Q: What does DFT-LDA give for InAl2GaS6 (R3) (+1.2% biaxial strain in the (11-20) plane)?
A: The lattice constant a is 6.183 Å, the lattice constant c is 16.73 Å, the density is 3.917 g/cm³, the mean distance to the nearest neighbour is 2.388 Å, the shortest distance from Al to its first shell of neighbours is 2.360 Å and the longest distance from Al to its first shell of neighbours is 2.482 Å.

Task: estimate the rev-vdW-DF2 result for Si4C3Ge (P3m1, #156).
Answer: lattice constant a 3.046 Å, lattice constant c 13.28 Å, density 3.439 g/cm³ and mean distance to the nearest neighbour 1.956 Å

Task: estimate the PBE+D3(BJ) result for CdSbSnI (Pmmn, #59) (under 1.5 GPa).
Answer: lattice constant a 4.187 Å, lattice constant b 4.247 Å, lattice constant c 12.95 Å, density 6.920 g/cm³, mean distance to the nearest neighbour 3.040 Å and shortest distance from Sn to its first shell of neighbours 3.074 Å

Q: What does GGA-PBE give for cobalt gold silicide (CoAuSi2) (Pmn21, #31) (uniaxially strained by -1.2% along [100])?
A: The lattice constant a is 3.468 Å, the lattice constant b is 5.511 Å, the lattice constant c is 5.970 Å, the density is 9.081 g/cm³, the mean distance to the nearest neighbour is 2.353 Å and the shortest distance from Si to its first shell of neighbours is 2.317 Å.

Task: estimate the GGA-PBEsol result for SnSi2Ge3 (Imm2, #44) ((001) in-plane biaxial strain of +2.4%).
Answer: lattice constant a 4.139 Å, lattice constant b 12.41 Å, lattice constant c 5.612 Å, density 4.527 g/cm³, mean distance to the nearest neighbour 2.451 Å and shortest distance from Sn to its first shell of neighbours 2.611 Å

Task: estimate the GGA-PBEsol result for VW2 intermetallic (Fmmm, #69) ((001) in-plane biaxial strain of +1.6%).
Answer: lattice constant a 3.149 Å, lattice constant b 4.500 Å, lattice constant c 12.80 Å, density 15.33 g/cm³, mean distance to the nearest neighbour 2.620 Å and shortest distance from W to its first shell of neighbours 2.620 Å

Task: estimate the GGA-PBE result for Ta5Nb3C8 (R3m) (-0.75% uniaxial strain along [0001]).
Answer: lattice constant a 3.175 Å, lattice constant c 61.61 Å, density 11.85 g/cm³, mean distance to the nearest neighbour 2.233 Å, shortest distance from Ta to its first shell of neighbours 2.225 Å and longest distance from Ta to its first shell of neighbours 2.242 Å

Q: What does GGA-PBE give for TiNb intermetallic (R-3m, #166)?
A: The lattice constant a is 2.945 Å, the lattice constant c is 14.36 Å, the density is 6.499 g/cm³, the mean distance to the nearest neighbour is 2.936 Å, the shortest distance from Ti to its first shell of neighbours is 2.936 Å and the longest distance from Ti to its first shell of neighbours is 2.945 Å.

Q: What does GGA-PBEsol give for Ba2AgO6I (Fm-3m) (at 12 GPa)?
A: The lattice constant a is 8.168 Å, the density is 7.380 g/cm³, the shortest distance from Ba to its first shell of neighbours is 2.892 Å, the longest distance from Ba to its first shell of neighbours is 2.892 Å and the change in volume is -8.654 %.

Q: What does GGA-PBE give for AgInCuSn intermetallic (Pm, #6) (under 0.5 GPa)?
A: The lattice constant a is 5.722 Å, the lattice constant b is 4.235 Å, the lattice constant c is 6.919 Å, the density is 8.050 g/cm³, the mean distance to the nearest neighbour is 2.711 Å and the shortest distance from Sn to its first shell of neighbours is 2.608 Å.

Task: estimate the GGA-PBEsol result for Ag3AuCu2Sn2 intermetallic (Amm2, #38) (under 20 GPa).
Answer: lattice constant a 4.438 Å, lattice constant b 5.633 Å, lattice constant c 9.529 Å, density 12.34 g/cm³, mean distance to the nearest neighbour 2.699 Å and shortest distance from Ag to its first shell of neighbours 2.695 Å

Q: What does GGA-PBEsol give for hafnium niobium vanadium oxide (HfNb2VO8) (Cmmm, #65) (uniaxially strained by +0.8% along [001])?
A: The lattice constant a is 6.644 Å, the lattice constant b is 6.737 Å, the lattice constant c is 6.125 Å, the density is 6.581 g/cm³, the mean distance to the nearest neighbour is 2.007 Å and the shortest distance from O to its first shell of neighbours is 1.986 Å.

Task: estimate the rVV10 result for molybdenum chromium selenide (MoCrSe6) (Pm, #6).
Answer: lattice constant a 6.009 Å, lattice constant b 7.176 Å, lattice constant c 6.179 Å, density 4.433 g/cm³, mean distance to the nearest neighbour 2.248 Å and β of the conventional cell 119.1 °

Task: estimate the GGA-PBEsol result for cadmium zinc oxide (CdZn2O3) (Imm2, #44).
Answer: lattice constant a 3.312 Å, lattice constant b 10.04 Å, lattice constant c 4.741 Å, density 6.131 g/cm³, mean distance to the nearest neighbour 2.006 Å and shortest distance from Zn to its first shell of neighbours 1.964 Å

Task: estimate the r2SCAN meta-GGA result for WMo3N4 (P2/m) (+2.4% biaxial strain in the (010) plane).
Answer: lattice constant a 5.044 Å, lattice constant b 2.800 Å, lattice constant c 5.833 Å, density 10.64 g/cm³, mean distance to the nearest neighbour 2.193 Å and shortest distance from Mo to its first shell of neighbours 2.200 Å

Q: What does GGA-PBEsol give for Cs4TiSnCl12 (P4/mmm) (at 2 GPa)?
A: The lattice constant a is 6.987 Å, the lattice constant c is 9.852 Å, the density is 3.879 g/cm³, the mean distance to the nearest neighbour is 2.627 Å, the shortest distance from Cs to its first shell of neighbours is 3.474 Å and the longest distance from Cs to its first shell of neighbours is 3.506 Å.

Task: estimate the PBE+U result for rubidium vanadium tungsten oxide (Rb2VWO6) (P4/mmm, #123).
Answer: lattice constant a 3.976 Å and lattice constant c 8.284 Å

Q: What does GGA-PBEsol give for Hf2Ti3N5 (R-3m) (+1.6% uniaxial strain along [0001])?
A: The lattice constant a is 3.053 Å, the lattice constant c is 37.97 Å, the density is 9.277 g/cm³, the mean distance to the nearest neighbour is 2.161 Å, the shortest distance from Hf to its first shell of neighbours is 2.209 Å and the longest distance from Hf to its first shell of neighbours is 2.226 Å.

Q: What does GGA-PBEsol give for indium aluminum nitride (InAlN2) (R-3m, #166) ((0001) in-plane biaxial strain of +0.5%)?
A: The lattice constant a is 3.091 Å, the lattice constant c is 15.24 Å, the density is 6.709 g/cm³, the mean distance to the nearest neighbour is 2.146 Å, the shortest distance from N to its first shell of neighbours is 2.097 Å and the longest distance from N to its first shell of neighbours is 2.293 Å.

Task: estimate the GGA-PBEsol result for Ge2SiN4 (I-42d, #122) ((001) in-plane biaxial strain of -3.6%).
Answer: lattice constant a 6.515 Å, lattice constant c 6.920 Å, density 5.187 g/cm³, mean distance to the nearest neighbour 1.770 Å, shortest distance from Ge to its first shell of neighbours 1.840 Å and longest distance from Ge to its first shell of neighbours 1.849 Å

When unstrained MgCr2O4 (Fd-3m) is measured, the density is 4.43 g/cm³.
Task: estimate the GGA-PBE result for MgCr2O4 (Cmc21) (-0.5% uniaxial strain along [001]).
Answer: lattice constant a 2.918 Å, lattice constant b 9.414 Å, lattice constant c 9.715 Å, density 4.787 g/cm³, mean distance to the nearest neighbour 1.992 Å and shortest distance from O to its first shell of neighbours 1.963 Å

Experimentally, Ag2PdP2O7 (C2/c) has a = 15.739, b = 5.718, c = 8.187 Å (single crystal, 293 K, single-crystal X-ray diffraction, on the paper's own axes).
Q: What does GGA-PBE give for Ag2PdP2O7 (C2/c, #15) ((010) in-plane biaxial strain of -2%)?
A: The lattice constant a is 16.16 Å, the lattice constant b is 5.892 Å, the lattice constant c is 8.451 Å, the density is 4.772 g/cm³, the mean distance to the nearest neighbour is 1.711 Å and the shortest distance from O to its first shell of neighbours is 1.510 Å.

Experimentally, BaCO3 (witherite, Pnma) has a density of 4.3 g/cm³.
Q: What does GGA-PBEsol give for BaCO3 (P63/mmc)?
A: The lattice constant a is 5.436 Å, the lattice constant c is 5.445 Å, the density is 4.704 g/cm³, the mean distance to the nearest neighbour is 1.588 Å and the shortest distance from Ba to another atom is 2.731 Å.

Task: estimate the GGA-PBEsol result for Hf2TiNb2N5 (Immm).
Answer: lattice constant a 3.109 Å, lattice constant b 4.396 Å, lattice constant c 15.53 Å, density 10.34 g/cm³, mean distance to the nearest neighbour 2.173 Å and shortest distance from Ti to its first shell of neighbours 2.141 Å